First-principles data

Cs4P3Cl3 in Cm, no. 8 by DFT-PBEsol -> unit cell dimension a 9.911 Å, unit-cell edge length b 8.634 Å, lattice parameter c 9.389 Å, density 3.148 g/cm3, ⟨d_NN⟩ 2.963 Å, interaxial angle β in the conventional cell 106.3 degrees
zinc arsenide in Pn-3m, no. 224, under 3 GPa pressure by DFT-PBEsol -> unit cell dimension a 5.758 Å, density 6.019 g/cm3, ⟨d_NN⟩ 2.493 Å, smallest first-neighbour distance of arsenic 2.493 Å, longest As bond length in the first coordination shell 2.493 Å, volumetric strain -3.945 %; vs lab value: Zn3As2 (Pn-3m) at ambient pressure: a = 5.81 Å (diffraction); Zn3As2 (tetragonal) at ambient pressure: density = 5.528 g/cm³
ordered InP0.8As0.2 in R3m, no. 160, biaxial ε_∥ = +3%, (0001) plane by DFT-PBE -> unit cell dimension a 4.373 Å, lattice parameter c 51.19 Å, density 4.542 g/cm3, ⟨d_NN⟩ 2.602 Å, smallest first-neighbour distance of indium 2.585 Å, longest In bond length in the first coordination shell 2.678 Å
delafossite silver indium oxide, biaxial ε_∥ = -0.5%, (0001) plane by DFT-PBEsol -> unit cell dimension a 3.263 Å, lattice parameter c 18.87 Å, density 7.293 g/cm3, ⟨d_NN⟩ 2.090 Å, smallest first-neighbour distance of oxygen 2.063 Å, longest O bond length in the first coordination shell 2.172 Å; vs lab value: unstrained AgInO2 (3-layer polytype, R-3m): a = 3.276, c = 18.875 Å (powder X-ray diffraction)